Calculated properties

Nb4Ti(100) surface in #12, 13.4 Å thin film
functional: N12
vacuum work function: 3.41 eV

Zn8Mg2Se2TeS7 in #6
functional: hybrid DFT (HSE06)
remark: doubtful: it includes the strain energy of another functional's geometry
ΔH_f: -0.98 eV per atom

Zn4YSr3 in #123, neutral zinc vacancy (8-fold site), 32-atom cell, chemical potentials of the pure elements
functional: AM05
remark: doubtful: it includes the strain energy of another functional's geometry
defect formation energy: 0.51 eV

AlGaCu2Pd2Zr2 in #115, neutral palladium antisite on the aluminum site, 32-atom cell, chemical potentials of the pure elements
functional: DFT (PBEsol)
defect formation energy: 0.65 eV

Lu6IrO12 in R-3
functional: hybrid DFT (HSE06)
Hill shear modulus: 71.62 GPa
VRH-averaged elastic modulus E: 187.1 GPa
elastic modulus C11: 248.8 GPa
elastic modulus C12: 130.7 GPa
elastic modulus C13: 103.9 GPa
elastic modulus C33: 273.7 GPa

AuTi3C in #221, neutral gold self-interstitial, 40-atom cell, chemical potentials of the pure elements
functional: PET-OMAD-S (machine-learned potential)
defect formation energy: 3.21 eV

Al3InP2Sb2 in #5
functional: hybrid DFT (HSE06)
m_e*: 0.36 m0

Ti2SiGe3 in #5
functional: PET-MAD-S 1.6 (machine-learned potential)
average volume per atom: 15.4 Å³/atom

Al3GaPAs3 in #156, neutral gallium vacancy, supercell size: 32 atoms
functional: MS-B86bl
remark: doubtful: the moment doesn't fit the electron count, so bands are partly filled on this k-mesh
net magnetic moment of the simulation cell (spin only): 1.111 μB
maximum site-projected spin moment: 0.228 μB

Mg5ZnO6 in P4/mmm, Ag substituting for Zn, 1 in 4
functional: HLE17
maximum site-projected spin moment: 0.260 μB

Sn4CdTe5 in #79
functional: PET-OMAD-S (machine-learned potential)
Hill shear modulus: 20.21 GPa
VRH-averaged elastic modulus E: 52.33 GPa
elastic modulus C11: 92.46 GPa
elastic modulus C12: 28.53 GPa
elastic modulus C13: 7.93 GPa
elastic modulus C33: 109.0 GPa

VPd in P4/mmm, (110) surface, 9.4 Å film
functional: DFT (PBEsol)
mean distance to the closest neighbouring atom: 2.566 Å
separation of the film's two opposite outermost atomic planes: 7.474 Å
minimum interatomic distance: 2.477 Å

Ga5Al3Co6 in #6
functional: DFT (r2SCAN)
theoretical density: 7.325 g/cm^3
mean distance to the closest neighbouring atom: 2.401 Å
unit-cell parameter a: 6.805 Å
lattice parameter b: 4.001 Å
cell length c: 6.935 Å
lattice angle β of the conventional cell: 109.9 °

In2AsBi in #115, neutral indium antisite on the arsenic site, 32-atom cell, chemical potentials of the pure elements
functional: DFT (r2SCAN)
defect formation energy: 1.33 eV

MnN (manganese mononitride) in #87, (110) slab, 15.8 Å thin film
functional: HSE12
remark: doubtful
calculated E_gap: 0.31 eV

K2CrOF5 in C2/c, neutral O vacancy, 36-atom cell
functional: DFT (r2SCAN)
average nearest-neighbor outward relaxation at the defect site: 0.241 Å
maximum host-atom displacement: 0.241 Å

Zn3CdS2Se2 in #160, neutral zinc vacancy (next to 4 S), 32-atom cell, chemical potentials of the pure elements
functional: DFT (PBEsol)
defect formation energy: 3.81 eV

full-Heusler GaCo2Fe
functional: DFT (r2SCAN)
average volume per atom: 11.4 Å³/atom
expt.: volume = 11.80 Å³/atom (diffraction)

MgRuGa2 in P21/c, (010) surface, 7.4 Å film
functional: DFT (PBEsol)
E_surf: 1.67 J/m^2

InSbSe in #6, freestanding sheet, 2 monolayers
functional: HISS
m_e*: 0.25 m0

In2AlN3 in I-4m2, (100) surface, 5.1 Å film
functional: HSE12
calculated E_gap: 1.66 eV

PbSr5Te6 in #162
functional: DFT (PBEsol)
average volume per atom: 36.2 Å³/atom

BiIn2Au3 in #63
functional: SevenNet-l3i5 (machine-learned potential)
Hill shear modulus: 12.33 GPa
VRH-averaged elastic modulus E: 34.97 GPa
Voigt-Reuss-Hill Poisson ratio ν_VRH: 0.418
v_L (polycrystal): 2.728 km/s
v_t (polycrystal): 1.024 km/s
Debye temperature Θ_D from the average sound velocity: 119.6 K

YPdAuIn in F-43m, (110) surface, 7.2 Å film
functional: DFT (r2SCAN)
mean distance to the closest neighbouring atom: 2.863 Å
separation of the film's two opposite outermost atomic planes: 5.052 Å
minimum interatomic distance: 2.782 Å